First-principles data

| Crystal | Space group | System | Functional | Remark | Result | expt. |
|---|---|---|---|---|---|---|
| Li2MgSnSe4 | I-4 | - | AM05 | - | calculated smallest direct gap 1.873 eV | Li2MgSnSe4 (orthorhombic diamond-like, Pmn21): band gap = 2.62 eV (powder, 300 K, UV-vis-NIR diffuse reflectance) |
| orthorhombic Mn-Rh-Ni-Ga compound MnRhNiGa | Pmmm, no. 47 | - | DFT (LDA) | - | formation energy per atom -0.27 eV per atom | - |
| hexagonal titanium cobalt germanide (TiCo$_6$Ge$_6$) | P6/mmm, no. 191 | - | r²SCAN+rVV10 | doubtful: it includes the strain energy of another functional's geometry | formation energy per atom -0.18 eV per atom | - |
| tetragonal Cr-Pt-Al compound CrPt$_2$Al | P4/mmm, no. 123 | - | DFT-r2SCAN | - | mean atomic volume 14.6 Å^3/atom | - |
| orthorhombic MgCo$_2$AsP | Fmm2, no. 42 | I4mm order | HISS | - | calculated electronic band gap 0.00 eV | - |
| rhombohedral potassium niobate | - | -4.5% biaxial strain in the (11-20) plane, other dimensions held | WC | - | electron band mass 0.37 mₑ | - |
| Nb2Mg | I4/mmm | - | DFT-HSE06 | - | mean atomic volume 19.0 Å^3/atom | - |
| orthorhombic Ti-Ag-Au compound Ti$_3$Ag$_3$Au | Cmmm, no. 65 | -2.4% biaxial strain in the (010) plane | DFT-r2SCAN | - | calculated electronic band gap 0.00 eV | - |
| orthorhombic LiAgNaTaTe$_4$ | P222, no. 16 | - | DFT-HSE06 | doubtful: it includes the strain energy of another functional's geometry | formation energy per atom -0.62 eV per atom | - |
| orthorhombic Ba-Ir-Ga compound BaIr$_2$Ga$_5$ | Immm, no. 71 | on the lattice of BaNi2Ga5 | SevenNet-0 (machine-learned potential) | - | Voigt–Reuss–Hill shear modulus 13.66 GPa; E$_{Hill}$ 38.66 GPa; ν$_H$ 0.415; aggregate compressional wave velocity V$_P$ 3.125 km/s; shear sound speed (polycrystalline) 1.188 km/s; θ$_D$ from elastic constants 151.3 K | - |
| SnPt4SSe9 | P3m1 | - | GFN1-xTB (tight binding) | - | mean atomic volume 18.4 Å^3/atom | - |
| tetragonal SiC (silicon carbide) | P$\bar{4}$m2, no. 115 | +0.5% biaxial strain in the (001) plane | MEAM (force field) | - | E$_{strain}$ 0.815 meV/atom; average in-plane stress (σ$_{xx}$ + σ$_{yy}$)/2 (tensile > 0) 2.492 GPa | - |
| tetragonal Ge (germanium) | P4$_3$2$_1$2, no. 96 | - | DFT-PBEsol | - | mean atomic volume 20.5 Å^3/atom | volume = 20.45 Å³/atom (diffraction) |
| Ga8PAs4Sb3 | R3m | - | PET-MAD-S 1.6 (machine-learned potential) | - | C44 32.99 GPa; ν$_H$ 0.242; H$_V$ (empirical estimate) 5.527 GPa; aggregate compressional wave velocity V$_P$ 4.519 km/s; shear sound speed (polycrystalline) 2.637 km/s; θ$_D$ from elastic constants 298.9 K | - |
| GdPd2Si2 | I4/mmm | - | PBEsol+SOC | - | net magnetization 1.40 μB/atom | - |
| trigonal potassium titanium nitride (K$_2$TiN$_2$) | P$\bar{3}$m1, no. 164 | -2.4% biaxial strain in the (0001) plane | rev-vdW-DF2 | - | N(E) within ~0.2 eV of E$_F$ 0.428 states/eV per atom; E$_{strain}$ 12.10 meV/atom; average in-plane stress (σ$_{xx}$ + σ$_{yy}$)/2 (tensile > 0) -4.764 GPa | - |